Calculated properties

In$_{\mathrm{Hf}}^{0}$ (site 1 of 2) in Hf$_{2}$InCuO$_{6}$ (R3, no. 146) (40-site supercell) was studied in RS-DDH, where its calculated largest energy gap near the Fermi level equals 2.111 eV, its calculated HOMO-LUMO energy gap ΔE$_{HL}$ equals 0.544 eV and its largest single-site spin moment (m$_{max}$) equals 0.284 Bohr magnetons.
S$_{\mathrm{Se}}^{0}$ (site 1 of 2) in Zn$_{5}$CdS$_{4}$Se$_{2}$ (Pm, no. 6) (24-site supercell) was studied in WC, where its calculated largest energy gap near the Fermi level equals 1.331 eV and its calculated HOMO-LUMO energy gap ΔE$_{HL}$ equals 1.331 eV.
Within DFT (r2SCAN), In$_{4}$Ca$_{2}$O$_{7}$N (P1, no. 1) (pair in the middle configuration) is found to have a calculated largest energy gap near the Fermi level of 0.600 eV and a calculated HOMO-LUMO energy gap ΔE$_{HL}$ of 0.070 eV.
Sn$_{\mathrm{Ga}}$ in Ga$_{2}$In$_{2}$P$_{3}$As (Fmm2, no. 42) (1/8 substitution) was studied in r²SCAN+D3(BJ)-ATM, where its calculated largest energy gap near the Fermi level equals 0.880 eV and its calculated HOMO-LUMO energy gap ΔE$_{HL}$ equals 0.000 eV.
Ge11Si5 (P1) was studied in DFT (r2SCAN), where its calculated largest energy gap near the Fermi level equals 0.656 eV and its calculated HOMO-LUMO energy gap ΔE$_{HL}$ equals 0.656 eV.
BiGa$_{8}$Se$_{7}$ (Aem2, no. 39) (widely separated impurity pair) was studied in r²SCAN-L (remark: doubtful), where its calculated largest energy gap near the Fermi level equals 0.785 eV.
Cd substituting for Zn (site 1 of 2) in Sn3ZnO4 (Amm2) (1 in 4) was studied in r²SCAN+rVV10, where its calculated largest energy gap near the Fermi level equals 0.394 eV and its calculated HOMO-LUMO energy gap ΔE$_{HL}$ equals 0.394 eV.
In experiments on undoped Al2Fe3Si3 (P-1), the band gap is 0.18 eV (polycrystal, Arrhenius plot of resistivity). C$_{\mathrm{Si}}$ (7-fold site) in Al$_{2}$Fe$_{3}$Si$_{3}$ (P$\bar{1}$, no. 2) (C doping level: 4.17%) was studied in HSE12 (remark: doubtful: the cell isn't fully relaxed), where its calculated largest energy gap near the Fermi level equals 1.352 eV and its calculated HOMO-LUMO energy gap ΔE$_{HL}$ equals 1.352 eV.
Within r²SCAN+rVV10, iron trigallide (P4$_{2}$/mnm, no. 136) is found to have a calculated largest energy gap near the Fermi level of 0.597 eV and a calculated HOMO-LUMO energy gap ΔE$_{HL}$ of 0.597 eV.
GeSi$_{3}$ (P31m, no. 157) was studied in hybrid DFT (HSE06), where its calculated largest energy gap near the Fermi level equals 1.120 eV and its calculated HOMO-LUMO energy gap ΔE$_{HL}$ equals 1.120 eV.
MnHg15S16 (I-43m) was studied in hybrid DFT (HSE06), where its calculated largest energy gap near the Fermi level equals 0.444 eV, its calculated HOMO-LUMO energy gap ΔE$_{HL}$ equals 0.444 eV and its largest single-site spin moment (m$_{max}$) equals 4.439 Bohr magnetons.
V$_{\mathrm{Te}}^{0}$ (6-fold site) in MgCaBaTe$_{3}$ (Cmcm, no. 63) (36-site supercell) was studied in r²SCAN+D3(BJ), where its calculated largest energy gap near the Fermi level equals 1.205 eV and its calculated HOMO-LUMO energy gap ΔE$_{HL}$ equals 1.205 eV.
Experiment gives SnO2 (P42/mnm) a band gap of 3.6 eV (rutile, direct, low temperature). tetragonal rutile tin(IV) oxide was studied in r²SCANh, where its calculated largest energy gap near the Fermi level equals 2.695 eV and its calculated HOMO-LUMO energy gap ΔE$_{HL}$ equals 2.695 eV.
Measurements on Cu2SrO2 (I41/amd) find a band gap of 3.34 eV (polycrystal, spectroscopic ellipsometry). Cu$_{2}$SrO$_{2}$ (I4$_{1}$/amd, no. 141) was studied in hybrid DFT (HSE06), where its calculated largest energy gap near the Fermi level equals 3.225 eV and its calculated HOMO-LUMO energy gap ΔE$_{HL}$ equals 3.225 eV.
Measurements on undoped Cu3PSe4 (Pmn21) find a band gap of 1.35 eV (optical band gap). I$_{\mathrm{Se}}$ (site 3 of 3) in enargite-type copper selenophosphate (1/16 substitution) was studied in r²SCAN+D4 (remark: doubtful), where its calculated largest energy gap near the Fermi level equals 0.246 eV.
Lu$_{\mathrm{i}}^{0}$ in LuFr$_{3}$F$_{6}$ (I4/m, no. 87) (30-site supercell) was studied in DFT (r2SCAN) (remark: doubtful: the moment doesn't fit the electron count, so bands are partly filled on this k-mesh), where its calculated largest energy gap near the Fermi level equals 4.104 eV and its calculated HOMO-LUMO energy gap ΔE$_{HL}$ equals 0.000 eV.